Computed values

pyrochlore Bi₂Zr₂O₇; HSE06; calculated smallest direct gap 4.03 eV; calculated band gap in the presence of spin-orbit coupling 3.45 eV; calculated lowest direct energy gap with spin–orbit effects 3.48 eV [experiment: Bi2Zr2O7 (defect fluorite, Fm-3m): band gap 2.27 eV (powder, UV-Vis-NIR diffuse reflectance)]
Li₃HoBi₂S₆ [C2/m]; HSE06 (remark: 4f levels left out); calculated smallest direct gap 2.89 eV
Li3Np2PuSe6 [C2/m]; r2SCAN; calculated smallest direct gap 0.49 eV; calculated band gap in the presence of spin-orbit coupling 0.42 eV
Zr₂Ni₂GaSb [I-42d]; HSE06; calculated smallest direct gap 0.70 eV; calculated band gap in the presence of spin-orbit coupling 0.70 eV; calculated lowest direct energy gap with spin–orbit effects 0.70 eV
NaCa₂AcS₄ [P2/m]; HSE06; calculated smallest direct gap 2.72 eV; calculated band gap in the presence of spin-orbit coupling 2.71 eV; calculated lowest direct energy gap with spin–orbit effects 2.71 eV
Tl₃U₂NpS₆ [C2/m]; HSE06; calculated smallest direct gap 0.81 eV
Cs₂MnP₂Se₆ [P2₁/c]; HSE06; calculated smallest direct gap 2.69 eV [experiment: band gap 2.19 eV (powder, 295 K, diffuse reflectance)]
Ra₂SrUO₆ [P2₁/c]; HSE06; calculated smallest direct gap 4.18 eV; calculated band gap in the presence of spin-orbit coupling 3.75 eV; calculated lowest direct energy gap with spin–orbit effects 3.78 eV
Tl₂MnSnSe₄ [I-42m]; HSE06; calculated smallest direct gap 1.04 eV; calculated band gap in the presence of spin-orbit coupling 0.84 eV
GdAgW₂O₈ [C2/m]; r2SCAN; calculated smallest direct gap 3.33 eV; calculated band gap in the presence of spin-orbit coupling 3.17 eV
Ac₃InO₆ [Cmc2₁]; r2SCAN; calculated smallest direct gap 3.06 eV; calculated band gap in the presence of spin-orbit coupling 2.81 eV
MgMn₂WO₆ [P2₁/c]; HSE06; calculated smallest direct gap 3.47 eV; calculated band gap in the presence of spin-orbit coupling 3.28 eV
RbPuSnS3 [P21/m]; r²SCAN+rVV10; calculated smallest direct gap 0.70 eV; calculated band gap in the presence of spin-orbit coupling 0.47 eV
C₁₀H₉ClCuN₂O₅ [C2/m]; HSE06; calculated smallest direct gap 3.45 eV
In4Br7 [C2/c]; r²SCAN+rVV10; calculated smallest direct gap 2.37 eV
GeIrTe [P2₁/c]; HSE06; calculated smallest direct gap 1.63 eV; calculated band gap in the presence of spin-orbit coupling 1.32 eV; calculated lowest direct energy gap with spin–orbit effects 1.69 eV
Na₂Sc₂VO₆ [C2/m]; HSE06; calculated smallest direct gap 3.12 eV
Rb₃SmHo₂Te₆ [C2/m]; HSE06 (remark: 4f levels left out); calculated smallest direct gap 2.59 eV
KTeO2Br [P21/m]; r2SCAN; calculated smallest direct gap 3.20 eV; calculated band gap in the presence of spin-orbit coupling 2.76 eV
CuC₁₀N₂H₈Cl₄ [P-1]; HSE06; calculated smallest direct gap 3.47 eV
Pb₂MgSnCl₈ [P2/m]; HSE06; calculated smallest direct gap 3.94 eV; calculated band gap in the presence of spin-orbit coupling 3.23 eV; calculated lowest direct energy gap with spin–orbit effects 3.50 eV
LiSr2CeSe4 [P2/m]; r²SCAN+rVV10; calculated smallest direct gap 0.69 eV
C₁₀H₁₈FNO₃ [P2₁]; r²SCAN+rVV10; calculated smallest direct gap 5.55 eV
P₄O₉ [R-3c]; HSE06; calculated smallest direct gap 7.00 eV; calculated band gap in the presence of spin-orbit coupling 6.92 eV